Within WC, a sheet of VSnSe4 (+2% uniaxial strain in its plane, at right angles to a shortest lattice vector, other dimensions held) (remark: doubtful) is found to have a net magnetic moment of 0.13 μB/atom.
Within DFT-PBE, cubic Al2 F6 K1 Mo1 in Fm-3m, #225 (same cell size and shape as KMoTl2F6) is found to have a net magnetic moment of 0.30 μB/atom.
tetragonal Ca1 Sn2 Ti2 in P4/nmm, #129 was studied in SCAN (remark: doubtful), where its net magnetic moment equals 0.85 μB/atom.
Within DFT-PBE, monoclinic Ir1 Li4 O6 Ru1 in C2, #5 is found to have a net magnetic moment of 0.25 μB/atom.
Within revTPSS, PbRuO3 in Pm-3m is found to have a net magnetic moment of 0.36 μB/atom.
Within PBE+U, tetragonal Cr1 O5 Se1 in P4/n, #85 is found to have a net magnetic moment of 0.29 μB/atom.
tetragonal Nb1 O6 Ru1 Sr2 in I4/m, #87 ((001) biaxial strain, ε = -3%) was studied in DFT-PBE, where its net magnetic moment equals 0.10 μB/atom.
Within DFT-r2SCAN, Na4CoP2O8 in P-1 is found to have a net magnetic moment of 0.20 μB/atom.
cubic Co2 Si1 in Fm-3m, #225 (ferromagnetic) was studied in DFT-r2SCAN, where its net magnetic moment equals 0.36 μB/atom.
CoPtPdNi in Pm (-1% biaxial strain in the (001) plane) was studied in DFT-PBE, where its net magnetic moment equals 0.83 μB/atom.
cubic Fe1 Ni1 in Pm-3m, #221 was studied in DFT-PBE, where its net magnetic moment equals 1.80 μB/atom. As measured, Fe0.5Ni0.5 (alloy, Fm-3m) has a saturation moment per atom of 1.65 μB (magnetisation).
hexagonal perovskite RbNiCl3 (-1% axial strain in the [0001] direction) was studied in PBE+U, where its net magnetic moment equals 0.40 μB/atom.
tetragonal Ge1 La1 Ti1 in P4/nmm, #129 was studied in DFT-PBE, where its net magnetic moment equals 0.05 μB/atom.
Within LAK, hexagonal Co3 Ge2 Si1 Ti3 in P-62m, #189 ((0001) biaxial strain, ε = -4.5%) is found to have a net magnetic moment of 0.00 μB/atom.
Within DFT-r2SCAN, tetragonal Fe3 K2 O6 Rb3 in I-42d, #122 is found to have a net magnetic moment of 0.21 μB/atom.
Within WC, hexagonal ordered W0.5Mo0.5Co3 in P-6m2, #187 (+2% axial strain in the [0001] direction) is found to have a net magnetic moment of 0.22 μB/atom.